rock-salt BaTe (Fm3̄m, cubic) (uniaxial strain ε = +0.75% along [001]) was studied in r2SCAN, where its V/N equals 44.5 Å³/atom. When unstrained BaTe (Fm-3m) is measured, the volume is 42.62 Å³/atom (diffraction).
Within LDA, InScN₂ (P3m1, trigonal) (-3% isotropic strain within the (0001) plane) is found to have a V/N of 14.2 Å³/atom.
CdHgTe₂ (P4̄m2, tetragonal) was studied in PBEsol, where its elastic tensor component C44 equals 19.78 GPa, its Poisson's ratio (Hill) equals 0.350, its vL (polycrystal) equals 2.961 km s⁻¹, its transverse acoustic velocity vT in polycrystalline form equals 1.421 km s⁻¹ and its elastic Debye temperature θD equals 146.2 K.
Within r2SCAN, Al₂AsSb (P4̄m2, tetragonal) is found to have an electron effective mass of 0.18 m0.
Within SCAN, BSb (F4̄3m, cubic) is found to have a calculated band gap of 0.90 eV.
Within PBEsol, Zn₄S₃O (P4̄3m, cubic) is found to have a bulk elastic modulus of 90 GPa.
GaBP₂ (R3m, rhombohedral) was studied in PBE+D3(BJ), where its electron effective mass equals 0.32 m0.
hcp Ag (-0.5% isotropic strain within the (0001) plane) was studied in PBEsol, where its V/N equals 16.6 Å³/atom. When unstrained Ag (P63/mmc) is measured, the volume is 17.81 Å³/atom (diffraction).
Within HSE06, CdAs₂O₆ (P3̄1m, trigonal) is found to have a calculated lowest direct band-gap energy E_dir of 4.358 eV.
2H-SnS₂ (P3̄m1, trigonal) (+0.8% isotropic strain within the (0001) plane) was studied in HSE06@PBE, where its calculated band gap equals 1.94 eV. In the lab, unstrained SnS2 (P-3m1) shows a band gap of 2.29 eV (300 K, piezoreflectance).
wurtzite BP (P6₃mc, hexagonal) (uniaxial strain ε = +3% along [0001]) was studied in HSE06@PBE, where its calculated lowest direct band-gap energy E_dir equals 3.443 eV. When BP (F-43m) is measured, the smallest direct gap is 4.25 eV (film, photo- and electroreflectance).
Within MEAM (force field), rock-salt NbC (Fm3̄m, cubic) (+0.8% isotropic strain within the (111) plane) is found to have a softest optical mode frequency at q = 0 (negative if unstable) of 522.5 cm^-1.
K2S (Fm-3m) was studied in HSE06@PBE, where its calculated band gap equals 3.40 eV.
Within vdW-DF-C09, rock-salt BaSe (Fm3̄m, cubic) is found to have an electron effective mass of 0.36 m0.
Within PBEsol, MoGeSi (P4/nmm, tetragonal) is found to have a near-Fermi-level density of states (DOS, window half-width ≈ 0.2 eV) of 0.129 states/eV per atom, a VRH shear modulus G of 164.9 GPa, a polycrystalline Young's modulus (Hill) of 386.6 GPa, an elastic tensor component C11 of 372.5 GPa, an elastic tensor component C12 of 118.3 GPa and an elastic tensor component C13 of 91.88 GPa.
Li₂F (P3̄m1, trigonal) was studied in PW91, where its ΔEf equals -1.90 eV/atom.
Within PET-OMat-S+D3(BJ) (machine-learned potential), Al3PAs2 (P3m1) is found to have a VRH shear modulus G of 41.24 GPa, a polycrystalline Young's modulus (Hill) of 105.1 GPa, an elastic tensor component C11 of 140.7 GPa, an elastic tensor component C12 of 50.23 GPa, an elastic tensor component C13 of 41.29 GPa and an elastic tensor component C33 of 151.7 GPa.
Within PBEsol, Zn₂MgTe₃ (I4̄m2, tetragonal) is found to have a ΔEf of -0.53 eV/atom.
calcite CaCO₃ (uniaxial strain ε = -1.5% along [0001]) was studied in PET-OMAD-S (machine-learned potential), where its E_strain equals 0.479 meV/atom and its uniaxial stress (tension positive) equals -0.796 GPa.
Within PET-OMat-S (machine-learned potential), LaAuGa (P63/mmc) is found to have a V/N of 23.9 Å³/atom.
rock-salt HfN (Fm-3m) (at 3 GPa) was studied in PBE+SOC, where its near-Fermi-level density of states (DOS, window half-width ≈ 0.2 eV) equals 0.298 states/eV per atom and its avg. Fermi velocity vF equals 10.84 10⁵ m/s.
In (I4/mmm, tetragonal) (sheared by +1.5% between the [001] and [100] axes) was studied in PW91, where its near-Fermi-level density of states (DOS, window half-width ≈ 0.2 eV) equals 0.464 states/eV per atom, its avg. Fermi velocity vF equals 14.28 10⁵ m/s, its E_strain equals 0.108 meV/atom and its shear stress τ equals 0.083 GPa.
cubic BAs (F-43m) (+0.8% biaxial strain in the (111) plane) was studied in optB88-vdW, where its V/N equals 14.2 Å³/atom. In the lab, unstrained BAs (F-43m) shows a volume of 13.63 Å³/atom (diffraction).
Within HSE06, ZnNaAs (P4/nmm, tetragonal) is found to have a calculated lowest direct band-gap energy E_dir of 1.250 eV.
Hf₂TaN₃ (P6̄m2, hexagonal) was studied in PBEsol, where its ΔEf equals -1.42 eV/atom.
Within PET-OMat-S (machine-learned potential), TiMoC (P3m1) is found to have a ΔEf of -0.51 eV/atom.
NbNaN₂ (R3̄m, rhombohedral) was studied in PBEsol, where its calculated band gap equals 1.00 eV.
Cu₂Ir (I4/mmm, tetragonal) was studied in PBEsol, where its near-Fermi-level density of states (DOS, window half-width ≈ 0.2 eV) equals 0.872 states/eV per atom, its avg. Fermi velocity vF equals 3.774 10⁵ m/s, its VRH shear modulus G equals 79.21 GPa, its polycrystalline Young's modulus (Hill) equals 212.6 GPa, its elastic tensor component C11 equals 346.9 GPa and its elastic tensor component C12 equals 176.0 GPa.
Within PBE, Li (Fm3̄m, cubic) is found to have a V/N of 20.2 Å³/atom. Measurements on it find a volume of 21.35 Å³/atom (diffraction).
Within PBE, body-centered cubic K (uniaxial strain ε = -1% along [110]) is found to have a calculated band gap of 0.00 eV. When unstrained K (bcc, Im-3m) is measured, the band gap is 0 eV (a metal, no gap).
Within PET-MAD-S 1.6 (machine-learned potential), zinc-blende CdS (F-43m) is found to have a direction-averaged lattice contribution to the thermal conductivity at 300 K of 15.25 W/mK and an isotropic average of the lattice thermal conductivity tensor at 300 K in the absence of isotopic disorder of 16.08 W/mK. Measurements on CdS (P63mc) find a thermal conductivity of 0.2 W/(cm K) (300 K).
Within LDA, BH₃ (Pm3̄m, cubic) is found to have a ΔEf of 0.25 eV/atom.